DFT results

AgGe2SbTe4 (space group R-3m); r2SCAN+rVV10; mean atomic volume: 27.2 Å3/atom
PbSnS2 (space group Pmn21); vdW-DF-cx; mean atomic volume: 25.1 Å3/atom
tetragonal SrMgSi (space group No. 129); r²SCAN; mean atomic volume: 25.8 Å3/atom
trigonal AgSnSeI (space group No. 156); r²SCAN; mean atomic volume: 31.2 Å3/atom
orthorhombic Li2B2Se5 (space group No. 63); r²SCAN; mean atomic volume: 23.5 Å3/atom [experiment: Li2B2Se5 (C2/c): volume 18.25 Å³/atom (diffraction)]
tetragonal LuPtSi (space group No. 109); r²SCAN; mean atomic volume: 19.2 Å3/atom
orthorhombic Ca2SnSe4 (space group No. 65); r2SCAN+rVV10; mean atomic volume: 28.2 Å3/atom
monoclinic Li3Ni5FeO9 (space group No. 12); r2SCAN+U; mean atomic volume: 8.7 Å3/atom
cubic Sr2YSbO6 (space group No. 225); r2SCAN+rVV10; mean atomic volume: 14.2 Å3/atom
Na2CuP (space group Cmcm); r²SCAN; mean atomic volume: 19.3 Å3/atom [experiment: volume 20.05 Å³/atom (diffraction)]
orthorhombic BaNiSn4 (space group No. 63); r²SCAN; mean atomic volume: 25.6 Å3/atom
rhombohedral LaCoH6 (space group No. 166); r²SCAN; mean atomic volume: 8.8 Å3/atom
hexagonal Hf2BiP (space group No. 194); r²SCAN; mean atomic volume: 21.3 Å3/atom
LiAlCl4 (space group Pmn21); r2SCAN+rVV10; mean atomic volume: 24.4 Å3/atom [experiment: LiAlCl4 (P21/c): volume 24.63 Å³/atom (diffraction)]
cubic Rb2AuTl (space group No. 225); PBEsol; mean atomic volume: 36.1 Å3/atom
tetragonal W4Tc (space group No. 87); PBE; mean atomic volume: 15.8 Å3/atom
K2ThO3 (space group C2/m); r²SCAN; mean atomic volume: 18.6 Å3/atom
trigonal SrAl2H2 (space group No. 164); r²SCAN; mean atomic volume: 16.9 Å3/atom [experiment: volume 16.75 Å³/atom (diffraction)]
Ba2ZnTeO6 (space group R-3m); HSE06; mean atomic volume: 14.1 Å3/atom
CaAc2ThAs4 (space group P4/mmm); r²SCAN; mean atomic volume: 30.4 Å3/atom
cubic LiLaPd2 (space group No. 225); PBEsol; mean atomic volume: 19.7 Å3/atom
AlRhO3 (space group P63/mmc); r²SCAN; mean atomic volume: 9.9 Å3/atom
cubic Hf3ZrN4 (space group No. 221); r²SCAN; mean atomic volume: 11.7 Å3/atom
KPdH2 (space group Cmcm); r2SCAN+rVV10; mean atomic volume: 16.4 Å3/atom